First-principles data

| Compound | Space group | Case | Theory | Remark | Calculated electronic band gap [eV] | experiment |
|---|---|---|---|---|---|---|
| ordered Hf0.25Zr0.75O2 | Pmm2 | uniaxially strained by +2.4% along [001], zero transverse strain | LDA | - | 4.06 | - |
| ordered Si0.5Ge0.5O2 | P-42_1m | - | r2SCAN | - | 3.89 | - |
| K1 La1 O6 Sn2 | P4/mmm | - | HSE03 | - | 2.44 | - |
| Na4CaCS | P-6m2 | - | PBEsol+D3 | - | 0.00 | - |
| ordered CdSe0.5Te0.5 | R3m | - | PBEsol | doubtful: the gap is so narrow that the bands may be crossed or inverted | 0.07 | - |
| aktashite (Cu6Hg3As4S12) | - | uniaxially strained by +1.5% along [0001], zero transverse strain | PBEsol | - | 0.16 | - |
| K1 Nb1 S3 | R3m | +1.5% [0001] uniaxial strain | PBEsol | - | 0.49 | - |
| Cd2 Mg1 O6 W1 | I4/m | - | LDA+U | - | 1.93 | - |
| ordered Sn0.5Si0.5O2 | P6_3mc | at the lattice parameters of SiGeO4 | PBE0@PBE | - | 6.92 | - |
| O6 Ru1 Sr2 Ti1 | I4/m | (001) biaxial strain, ε = +1% | PBE | - | 0.00 | - |
| Hg3 S2 Se1 | P3m1 | - | LDA | - | 0.00 | - |
| B6 Ca1 | Pm-3m | (110) biaxial strain, ε = +1.6% | r2SCAN+rVV10 | - | 0.00 | unstrained B6 Ca1 (cubic hexaboride, Pm-3m): band gap = 1.15 eV (single crystal, ARPES combined with RIXS and x-ray absorption) |
| Ta3NbAs3P | C2 | +2.4% biaxial strain in the (001) plane, other dimensions held | PBE | - | 0.00 | - |
| I2 Mg1 | - | nanosheet | HSE06 | - | 4.85 | - |
| In5AlP4As2 | Cm | on the lattice of Ga5AlP4As2 | HSE06@PBE | - | 1.71 | - |
| MgSnS2 | P4/nmm | at 4 GPa | HSE06@PBE | - | 0.92 | - |
| Hf1 Li8 O6 | R-3 | at a pressure of 3 GPa | HSE06@PBE | - | 7.39 | - |
| ordered Ba0.75Sr0.25SnO3 | Pmm2 | -2.4% [100] uniaxial strain | PBE+D3(BJ) | - | 1.21 | - |
| zinc-blende Si0.5Ge0.5 | - | - | LDA (VWN) | - | 0.49 | Si0.5Ge0.5 (alloy, amorphous): optical gap = 1.43 eV (film, hydrogenated a-Si,Ge:H, about 50 at.% Ge, magnetron sputtered, Tauc plot) |
| dreyerite (BiVO4) | - | -2.4% [110] uniaxial strain | GLLB-SC | - | 3.86 | - |
| 4H-ZnS | - | - | HSE06@PBE | - | 3.44 | band gap = 3.85 eV (4H) |
| ordered GeS0.25Se0.5Te0.25 | Pm | -0.75% [100] uniaxial strain | PBE0@PBE | - | 1.75 | - |
| ordered ZnS0.5Se0.5 | P3m1 | (11-20) biaxial strain, ε = +2% | HSE06@PBE | - | 2.21 | - |
| Cu1 S2 Zn1 | P-4m2 | (110) biaxial strain, ε = +2% | PBE | - | 0.00 | - |